Calculated properties

Task: estimate the rVV10 result for PbGeCTe (R3m, rhombohedral) (on the lattice of PbSiCTe) (remark: without LO-TO splitting).
Answer: highest Γ-point phonon frequency 651 cm^-1

Q: What does HSE03 give for Al3NAs2 (P3m1)?
A: The computed electronic band gap is 0.00 eV.

Q: What does GGA-PBE give for MgPbSSe (Pmm2, orthorhombic)?
A: The average electron effective mass is 0.12 m_e.

Q: What does DFT-LDA give for AlRbSiO4 (P6_3, hexagonal)?
A: The average electron effective mass is 0.46 m_e.

Q: What does GGA-PBE give for AlFeMnSb (P2_1, monoclinic) (+3% uniaxial strain along [001], other dimensions held)?
A: The magnetic moment is 0.89 μB per atom.

Q: What does GGA-PBEsol give for Sn (P6/mmm)?
A: The average volume per atom is 26.9 Å³/atom.
In the lab, Sn (I41/amd) shows a volume of 27.06 Å³/atom (298 K, diffraction).

Q: What does GGA-PBEsol give for Mg3P2 (P-3m1, trigonal) (-0.5% biaxial strain in the (0001) plane)?
A: The lowest zone-center optical phonon frequency (negative if imaginary) is 165.6 cm^-1, the direction-averaged optical dielectric constant is 9.271 and the isotropically averaged refractive index n(λ → ∞) is 3.045.

Task: estimate the GGA-PBE result for Zr2SnSiO8 (I-4m2) (+2% biaxial strain in the (001) plane).
Answer: average electron effective mass 0.72 m_e

Q: What does GGA-PBEsol give for Y3InN4 (I4/mmm)?
A: The bulk modulus B0 is 168 GPa.

Q: What does LAK give for Y3Sc4N7 (C2/m) (C2/m order with 52% unlike pairs)?
A: The computed electronic band gap is 0.70 eV.

Task: estimate the r2SCAN meta-GGA result for SnTi2Sr3O9 (P4/mmm, tetragonal) (+4.5% biaxial strain in the (001) plane).
Answer: average electron effective mass 0.75 m_e

Task: estimate the MACE-MPA-0 (machine-learned potential) result for CrW2O9 (Cmmm, orthorhombic).
Answer: bulk modulus B0 135 GPa

Q: What does PET-MAD-S 1.6 (machine-learned potential) give for Al3B5N4As4 (Cm, monoclinic)?
A: The bulk modulus B0 is 74 GPa.

Task: estimate the TPSS result for GaAlO3 (R-3, rhombohedral) (remark: doubtful: it includes the strain energy of another functional's geometry).
Answer: formation energy from the elements -2.53 eV atom⁻¹

Q: What does DFT-LDA give for PdZrS4 (P2/m, monoclinic)?
A: The average volume per atom is 18.6 Å³/atom.

Q: What does GGA-PBEsol give for a two-dimensional crystal of SiP (+1% biaxial strain in its plane)?
A: The computed min. direct gap is 1.780 eV.